First-principles data

With HSE06, we obtain for ZrMn6Ge6 (space group P6/mmm) (spins parallel) (remark: doubtful) a mean atomic volume of 16.7 Å³/atom. In the lab, ZrMn6Ge6 (P6/mmm) shows a volume of 14.27 Å³/atom (diffraction).
With MS-PBEl, we obtain for Co₂Np (space group Fd3̄m) ((001)-plane biaxial strain: +2.25%) a net spin moment of 0.63 μB/atom.
Calculations on TaZrSe₂Te₂ (space group P3̄m1) with HSE06+D3(BJ) yield a bulk modulus B of 48 GPa.
With HSE06, we obtain for Li2MgCdP2 (space group P-4m2) a ΔH_f of -0.70 eV atom⁻¹.
Calculations on GeZnO₂ (space group P4mm) with HSE06 yield a computed VBM–CBM gap of 0.00 eV.
Calculations on Ni7Ga (space group I4/mmm) (on the lattice of Fe7Ga) with BLYP yield a net spin moment of 0.26 μB/atom.
With PBEsol, we obtain for Cd₃MgSSe₃ (space group P3m1) (remark: without LO-TO splitting) a top zone-centre optical mode of 299 cm⁻¹.
Calculations on Ru₃WCu₂Ti₂ (space group P4mm) (in the unit cell of Ta₂Ti₂WRu₃) with SevenNet-0 (machine-learned potential) yield a bulk modulus B of 127 GPa.
With PBEsol+DMFT, we obtain for Mo₂NbSe₄Te₂ (space group P6̄m2) (+1.6% uniaxial deformation along [112̄0]) a computed VBM–CBM gap of 0.00 eV.
With BLYP, we obtain for Re₂V (space group Fd3̄m) (remark: doubtful) a mean atomic volume of 16.5 Å³/atom.
Calculations on MnO₄ (space group P2/m) (↑↓↑↓ spin stacking of (001) planes) with rev-vdW-DF2 yield a mean atomic volume of 10.4 Å³/atom.
Calculations on C8H28F6N2O4V2 (space group P-1) (at 2 GPa) with HSE06+D3(BJ) yield a net spin moment of 0.04 μB/atom.
With r2SCAN, we obtain for SrO₂ (space group Pnma) ((010)-plane biaxial strain: +1.5%) a reciprocal of the direction-averaged inverse hole effective mass of 1.684 m0, an E_strain of 2.678 meV atom⁻¹ and an average in-plane stress (σ_xx + σ_yy)/2 (tensile > 0) of 1.868 GPa.
With PBEsol, we obtain for HgCsCl₃ (space group Pm3̄m) (in the unit cell of CsPbCl₃) a lowest zone-center optical phonon frequency (negative if imaginary) of -35.53 cm⁻¹.
Calculations on SrHgAs (space group P-6m2) with PBEsol yield a D(E) averaged from about 0.2 eV below to about 0.2 eV above E_F of 0.658 states/eV per atom and an average Fermi velocity of 4.790 10⁵ m/s.
With HSE06, we obtain for TiTa₂Si₃C₆ (space group P3m1) a ΔH_f of -0.06 eV atom⁻¹.
Calculations on Cu₂AuGeTe₄ (space group P1) with PBEsol yield a ΔH_f of -0.02 eV atom⁻¹.
Calculations on SnPbCu₂La₂ (space group P6̄m2) with r²SCAN+D3(BJ) yield a ΔH_f of -0.58 eV atom⁻¹.
Calculations on In₈AsPS₄ (space group Amm2) with r2SCAN yield a computed VBM–CBM gap of 0.00 eV.
With LAK, we obtain for MgZn4O5 (space group Immm) (+1% biaxial strain in the (001) plane) a computed VBM–CBM gap of 2.18 eV. In the lab, Mg0.2Zn0.8O (wurtzite, P63mc) shows a band gap of 3.58 eV (film, 300 K, UV-Vis transmittance and reflectance).
With r2SCAN, we obtain for NaSeO₄ (space group P1̄) (in the unit cell of NaSO₄) a median optical transition energy of 9.972 eV.
With r2SCAN, we obtain for Al₄CdSbAs₃Se (space group Pm) ((100)-plane biaxial strain: +1.5%) a conduction-band effective mass of 0.12 m0.
With r2SCAN, we obtain for Mn₃Ge (space group Pm3̄n) (in the unit cell of Mo₃Ge) a net spin moment of 2.80 μB/atom. When unstrained Mn3Ge (D0_22, I4/mmm) is measured, the saturation moment per atom is 0.23 μB (298 K, composition Mn3.4Ge).
Calculations on NaSeO₂F (space group P2₁/m) with SevenNet-0 (machine-learned potential) yield a mean atomic volume of 16.1 Å³/atom.
With HSE06, we obtain for AlBaBO₃F₂ (space group P6₃/m) (P = 4 GPa) a computed VBM–CBM gap of 8.64 eV. In experiments on AlBaBO3F2 (P-62c) at ambient pressure, the optical gap is 7.52 eV (UV absorption edge).
Calculations on MgCrMn2B4 (space group Pmmm) with PBEsol yield a ΔH_f of -0.41 eV atom⁻¹.
With MS2, we obtain for SnHfSe₂Te₂ (space group P3m1) (P = 3 GPa) a D(E) averaged from about 0.4 eV below to about 0.4 eV above E_F of 0.260 states/eV per atom.
With r2SCAN, we obtain for CrNa₆S₄ (space group P6₃mc) (↑↓↑↓ spin stacking of (0001) planes) a maximum site-projected spin moment of 3.562 μB and a ΔE vs. ferromagnetic start of 6.15 meV per Cr atom.
With GW (G0W0 from r²SCAN), we obtain for MgPbSe₂ (space group Amm2) a computed VBM–CBM gap of 1.38 eV.
With LDA, we obtain for In₂Cu₃ (space group P3̄m1) a D(E) averaged from about 0.2 eV below to about 0.2 eV above E_F of 0.237 states/eV per atom.
Calculations on Hg₂PbSTe₂ (space group Imm2) with HSE06 yield a computed VBM–CBM gap of 1.10 eV.
Calculations on Zn₃Hg₃Se₄Te₂ (space group P3m1) with PET-OMAD-S (machine-learned potential) yield a C44 of 15.60 GPa, a Voigt-Reuss-Hill Poisson ratio ν_VRH of 0.341, a polycrystalline longitudinal sound velocity of 3.295 km s⁻¹, a v_t (polycrystal) of 1.617 km s⁻¹ and a θ_D^el of 179.5 K.